Simulation summary

According to r2SCAN meta-GGA, La2Pr2O4Se3 (Amm2, No. 38) (remark: 4f levels left out) has an energy above the hull (EAH) of 0.0 meV atom⁻¹ and a D_calc of 6.22 g/cm^3.

At the r2SCAN+rVV10 level, β-Sb2Te3 shows a B/G of 2.25, a longitudinal wave speed cL of 3.31 km/s, a shear wave velocity of 1.75 km/s, an average elastic wave velocity vm of 1.96 km/s, a T_Debye of 184 K and a minimum lattice thermal conductivity of 0.38 W/(m K). Experimentally, Sb2Te3 (R-3m) has a longitudinal speed of sound of 2900 m/s, or 2.9 km/s (bulk reference value), a transverse speed of sound of 1.75 km/s (polycrystal, 300 K, resonant ultrasound), a mean speed of sound of 1.85 km/s (powder, 20 K, Debye average from the Debye level in nuclear inelastic scattering) and a Debye temperature of 160 K.